Q: What does DFT-LDA give for chalcopyrite CdSnSb2?
A: The average volume per atom is 33.2 Å³/atom.

Q: What does PET-OMat-S (machine-learned potential) give for Cs4RhCuC4 in P-3m1 ((11-20) biaxial strain, ε = +3%)?
A: The strain-induced change in total energy is 16.00 meV atom⁻¹ and the mean in-plane stress σ∥ (positive = tensile) is 2.745 GPa.

Task: estimate the AM05 result for ScHfCu2 in P4/mmm (+0.5% uniaxial strain along [100]).
Answer: density of states within about 0.2 eV of the Fermi energy 1.122 states/eV per atom

Q: What does PET-OMat-S (machine-learned potential) give for Si2CGe in R3m (-1.5% axial strain in the [0001] direction)?
A: The average volume per atom is 15.3 Å³/atom.

Task: estimate the PBE+D3(BJ) result for ordered Bi2S1.5Te1.5 in Cm.
Answer: harmonic mean of the directional hole effective masses 0.308 m_0

Task: estimate the DFT (PBEsol) result for YSc2N3 in P-3m1 (+1% axial strain in the [0001] direction).
Answer: computed E_gap 0.00 eV

Task: estimate the PET-MAD-S 1.6+D3(BJ) (machine-learned potential) result for cristobalite-type BAsO4 in I-4 (+2% biaxial strain in the (110) plane).
Answer: average volume per atom 11.6 Å³/atom
As measured, unstrained BAsO4 (I-4) has a volume of 11.26 Å³/atom (diffraction).

Task: estimate the DFT (PBE) result for RbAgO in I4/mmm.
Answer: E_f -0.80 eV/atom

Task: estimate the DFT (PBEsol) result for Hg2STe in P63mc.
Answer: D_calc 7.774 g/cm³, average distance from each atom to its closest neighbor 2.618 angstrom, lattice parameter along the a axis 4.382 angstrom, lattice constant c 14.41 angstrom and mean distance d_avg of the 4 nearest atoms from the Hg site 2.695 angstrom

Task: estimate the PET-OMat-S (machine-learned potential) result for 2H-gallium arsenide.
Answer: average volume per atom 23.8 Å³/atom
Measurements on GaAs (F-43m) find a volume of 22.59 Å³/atom (diffraction).

Q: What does DFT (PBEsol) give for TiHfCN in Cm?
A: The density of states within about 0.4 eV of the Fermi energy is 0.282 states/eV per atom.

Q: What does HSE06@PBE give for ordered ZnSe0.25Te0.75 in P-4m2?
A: The computed Eg (direct) is 2.053 eV.

Task: estimate the DFT (PBEsol) result for VMo3C2 in Pc ((001) biaxial strain, ε = +1%).
Answer: average volume per atom 12.0 Å³/atom

Q: What does PET-OMat-S (machine-learned potential) give for Bi2RuFeO6 in R3 ((0001) biaxial strain, ε = +1%)?
A: The strain-induced change in total energy is 1.779 meV atom⁻¹ and the mean in-plane stress σ∥ (positive = tensile) is 2.155 GPa.

Task: estimate the DFT (PBE) result for barium titanate (BaTiO3) in Amm2 ((010) biaxial strain, ε = -3%).
Answer: strain-induced change in total energy 24.28 meV atom⁻¹ and mean in-plane stress σ∥ (positive = tensile) -9.995 GPa

Task: estimate the PBE+U result for BaEuSi4As4 in P42mc.
Answer: lattice parameter along the a axis 7.688 angstrom and lattice constant c 8.458 angstrom

Q: What does LAK give for TiMo3CN3 in P3m1?
A: The density of states within about 0.2 eV of the Fermi energy is 0.564 states/eV per atom.

Q: What does DFT (PBEsol) give for Al2AsSb in P-4m2?
A: The average volume per atom is 26.0 Å³/atom.

Task: estimate the SevenNet-l3i5 (machine-learned potential) result for Ta3NbRu4 in I4/mmm.
Answer: E_f -0.28 eV/atom

Task: estimate the DFT (PBE) result for TiSiC2 in P63mc ((0001) biaxial strain, ε = +1.5%).
Answer: lattice strain Δd/d0 of the (0001) planes -1.417 %

Q: What does DFT (PBEsol) give for thorium diarsenide (ThAs2) in P4/nmm?
A: The density of states within about 0.2 eV of the Fermi energy is 0.363 states/eV per atom, the Hill shear modulus is 45.48 GPa, the Hill-averaged Young's modulus is 118.6 GPa, the elastic tensor component C11 is 173.7 GPa, the elastic tensor component C12 is 83.97 GPa and the elastic tensor component C13 is 67.61 GPa.

Q: What does DFT (PBEsol) give for ScGaO3 in Pm-3m?
A: The average volume per atom is 10.5 Å³/atom.

Q: What does DFT (PBEsol) give for YLuSi2O7 in C2 (-1.6% axial strain in the [001] direction)?
A: The me* is 0.49 m_0.

Q: What does r2SCAN meta-GGA give for ordered Sn0.5Si1.5GeC in Pm (pressurized to 5 GPa)?
A: The lattice parameter along the a axis is 4.860 angstrom, the b is 3.089 angstrom, the lattice constant c is 7.983 angstrom, the D_calc is 5.159 g/cm³, the average distance from each atom to its closest neighbor is 2.057 angstrom and the minimum first-shell distance around C is 1.846 angstrom.